r²SCAN predicts that CrSi (P213) has an E_f of -0.17 eV/atom. Experimentally, it has a formation enthalpy of -12.7 kcal/mol (298 K). r²SCAN gives rhombohedral ZnMn3O7 (R-3) an E_f of -1.94 eV/atom. HSE06+D3 predicts that orthorhombic ScGeSe3 (Cmc21) has an E_f of -1.04 eV/atom. r2SCAN+rVV10 predicts that SrZnSi (P63/mmc) has an E_f of -0.52 eV/atom. HSE06 predicts that Na8Al6Si6O25 (R3) has an E_f of -2.74 eV/atom. r²SCAN predicts that cubic Li2PtGa (F-43m) has an E_f of -0.69 eV/atom. r²SCAN gives AlGeO3 (P-31m) an E_f of -2.46 eV/atom. r2SCAN+D4 predicts that monoclinic C4S2F12 (P21/c) has an E_f of -1.38 eV/atom. r²SCAN predicts that Heusler Ni2ZrIn (Fm-3m) has an E_f of -0.43 eV/atom. PBEsol gives hexagonal Zr5Sn3O (P63/mcm) an E_f of -1.14 eV/atom. r²SCAN gives Sr6Y2Ga4O15 (P2/c) an E_f of -2.90 eV/atom. r²SCAN predicts that monoclinic Sr2Ir3O8 (C2/m) has an E_f of -1.61 eV/atom. r²SCAN predicts that tetragonal BaLaF5 (P4/nmm) has an E_f of -4.36 eV/atom. r²SCAN gives orthorhombic Hf4BN2 (Cmcm) an E_f of -1.33 eV/atom. r²SCAN gives rhombohedral Ca2Mn2Ni15 (R-3m) an E_f of -0.10 eV/atom. r²SCAN predicts that monoclinic Hg4SiS6 (Cc) has an E_f of -0.37 eV/atom. r²SCAN predicts that Zn4Si2O7(OH)2·H2O (Imm2) has an E_f of -1.88 eV/atom. As measured, it has a formation enthalpy of -3865 kJ/mol for Zn4Si2H4O10 (298.15 K, melt solution calorimetry). HSE06 predicts that orthorhombic Sr2CdAs2 (Cmc21) has an E_f of -1.07 eV/atom. r²SCAN predicts that tetragonal ordered SrBr1.6Cl0.4 (P4/n) has an E_f of -2.52 eV/atom. r²SCAN predicts that monoclinic SrCa5O6 (C2/m) has an E_f of -3.17 eV/atom. r²SCAN predicts that Cs3LiPb4 (Cmcm) has an E_f of -0.41 eV/atom. r²SCAN predicts that tetragonal Y4Co3Ga16 (P4/mmm) has an E_f of -0.51 eV/atom. r2SCAN+rVV10 predicts that β-HgS (F-43m) has an E_f of -0.20 eV/atom. As measured, HgS (F-43m) has a formation enthalpy of -0.278 eV/atom (black, cubic). r²SCAN gives trigonal Li3TbBi2 (P-3m1) an E_f of -0.82 eV/atom. r²SCAN predicts that Li3Pd2H4 (I4/mmm) has an E_f of -0.36 eV/atom. r²SCAN gives cubic Y2O3 (Ia-3) an E_f of -3.87 eV/atom. As measured, Y2O3 (Ia-3) has a formation enthalpy of -455.4 kcal/mol (cubic, 298 K). PBEsol predicts that NaCl-type thorium monoselenide has an E_f of -1.60 eV/atom. r2SCANh gives TlCu2NbS4 (Ama2) an E_f of -0.79 eV/atom. r²SCAN gives tetragonal Rh3Ga (I4/mmm) an E_f of -0.35 eV/atom. r²SCAN gives Hf2NbFe8Al (R3m) an E_f of -0.18 eV/atom. r²SCAN predicts that monoclinic barium hexaselenohypodiphosphate (P21/c) has an E_f of -1.21 eV/atom. r²SCAN gives tetragonal TiNi2 (I4/mmm) an E_f of -0.38 eV/atom.